Computed values

Within WC, B2 ScCd(110) [Pm-3m] (t_film = 12.3 Å) is found to have a density of states within about 0.2 eV of the Fermi level of 1.217 states/eV per atom.

W2TiMoSe8 [Pmm2] was studied in PBE+D3(BJ), where its volume equals 20.0 Å³/atom.

monoclinic SnIn(010) [C2/m] (t_film = 8.4 Å) was studied in r2SCAN, where its surface energy equals 0.38 J/m2.

Within LDA, monoclinic ReGe2 [C2/m] is found to have a computed band gap of 0.00 eV.

Within PBE, CuPt-type InAlP2(11-20) (t_film = 6.0 Å) (remark: doubtful: it includes the strain energy of another functional's geometry) is found to have a surface energy of 0.73 J/m2.

SiSn [Pm] was studied in PBE, where its energy of formation equals 0.17 eV/atom.

Within PBEsol, the neutral point defect V_Hf (site 5 of 5) in hexagonal Hf9Zr [P-6m2] (40 atoms per supercell) is found to have a mean outward shift of the defect site's first shell of neighbours of -0.034 Å and a largest shift of a host atom of 0.129 Å.

Within r2SCAN, orthorhombic PbBiFeZrO6 [Imm2] is found to have a net moment of 0.50 μB/atom.

The point defect As_C (next to 1 Si and 3 Ta) in trigonal TaSiC2 [P3m1] (doped with 6.25% arsenic) was studied in PBEsol, where its density of states within about 0.4 eV of the Fermi level equals 0.279 states/eV per atom.

Within PBE, the (11-20) surface plane of rhombohedral MgO2 (magnesium peroxide) [R-3m] (t_film = 4.8 Å) is found to have an electron affinity of 2.20 eV.

Within PBE, the (10-10) surface of wurtzite AlN [P63mc] (10.8 Å film) is found to have a computed band gap of 2.61 eV. As measured, bulk AlN (P63mc) has a band gap of 6.28 eV.

tetragonal Th2Cu [I4/mcm] was studied in PBEsol, where its volume equals 24.4 Å³/atom. Experiment gives it a volume of 26.00 Å³/atom (diffraction).

Within PBE, hexagonal HfZrN2 [P-6m2] is found to have a shear modulus (Hill average) of 150.9 GPa, a Young's modulus (Hill average) of 378.1 GPa, an elastic constant C11 of 495.8 GPa, an elastic constant C12 of 144.6 GPa, an elastic constant C13 of 121.1 GPa and an elastic constant C33 of 529.0 GPa.

The neutral point defect V_Cs (3-fold site) in trigonal Cs5AgSe3 [P31m] (27 atoms per supercell) was studied in PBE, where its net spin moment of the cell equals 0.998 μB and its largest spin moment on one atom equals 0.058 μB.

Within MACE-MPA-0 (machine-learned potential), cubic CdHg3Te4 [P-43m] is found to have a volume of 37.0 Å³/atom.

Within PBE, trigonal CoNiAs2(11-20) [P-3m1] (t_film = 5.4 Å) is found to have a mean distance to the nearest neighbour of 2.307 Å, a distance between the film's outermost nuclei of 3.680 Å and a shortest distance between two atoms of 2.261 Å.

Within LDA, a (110) film of GaAlN2 (about 10 Å thick ({100} on the underlying cubic axes)) is found to have an ionization energy of 4.76 eV.

Within SevenNet-0+D3(BJ) (machine-learned potential), tolbachite (copper(II) chloride) is found to have a volume of 21.5 Å³/atom. In experiments on it, the volume is 21.92 Å³/atom (diffraction).

Within PET-OMat-S (machine-learned potential), orthorhombic MoPtNi [Imm2] is found to have a bulk modulus of 244 GPa.

Within PET-OMat-S+D3(BJ) (machine-learned potential), monoclinic In3Se2S [Cm] is found to have a bulk modulus of 28 GPa.

Within PBE, orthorhombic CdZn2O3(010) [Imm2] (t_film = 5.1 Å) is found to have an ionization energy of 6.11 eV.

Within PBEsol, the point defect Zr_Hf in hcp hafnium (1 out of 36) is found to have a density of states within about 0.4 eV of the Fermi level of 0.894 states/eV per atom.

A 2D slab of rhombohedral WTe2 (tungsten ditelluride) [R3m] (layer number N = 1) was studied in PBE (remark: doubtful: it includes the strain energy of another functional's geometry), where its energy of formation equals -0.06 eV/atom.

Within PBEsol, monoclinic SnSi3Ge4 [Cm] is found to have an energy of formation of 0.06 eV/atom.